{"formula": "CsCuC2", "sg": "No. 131", "xc": "r2SCAN", "remark": "without LO-TO splitting", "top zone-centre optical mode [cm-1]": 1985, "lab value": "highest zone-centre phonon 1945 cm⁻¹ (powder, Raman)"}
{"formula": "Ba2SnPbO6", "sg": "C2/m", "case": "-2% uniaxial strain along [100]", "xc": "HSE06", "remark": "without LO-TO splitting", "top zone-centre optical mode [cm-1]": 728}